DFT results

r2SCAN predicts that ordered Ta$_{0.5}$Nb$_{0.5}$As$_{0.5}$P$_{0.5}$ (Imm2) ((001) plane strained biaxially by -0.75%) has a cell parameter a of 3.351 Å, a length of lattice vector b of 3.377 Å, a lattice parameter c of 11.69 Å, a density of 9.534 g/cc, an average nearest-neighbor distance ⟨d$_{NN}$⟩ of 2.548 Å and a smallest first-neighbour distance of niobium of 2.553 Å.
PBEsol gives Zr$_{4}$Cr$_{3}$N$_{7}$ (C2/m) a cell parameter a of 9.681 Å, a length of lattice vector b of 4.443 Å, a lattice parameter c of 6.978 Å, a density of 6.927 g/cc, an average nearest-neighbor distance ⟨d$_{NN}$⟩ of 2.119 Å and a conventional unit-cell parameter β of 98.57 deg.
r2SCAN predicts that SrZn$_{2}$Ge$_{2}$ (I4/mmm) (at 0.5 gigapascals) has a cell parameter a of 4.375 Å, a lattice parameter c of 10.52 Å, a density of 5.998 g/cc, an average nearest-neighbor distance ⟨d$_{NN}$⟩ of 2.712 Å, a smallest first-neighbour distance of zinc of 2.578 Å and a distance from Zn to its farthest first-shell neighbor of 2.578 Å. When SrZn2Ge2 (I4/mmm) at ambient pressure is measured, a = 4.37, c = 10.61 Å.
PBE gives Co$_{2}$FeSi (Fm-3m) a cell parameter a of 5.621 Å, a density of 7.548 g/cc and an average nearest-neighbor distance ⟨d$_{NN}$⟩ of 2.434 Å. Experiment gives it a = 5.64 Å (298 K).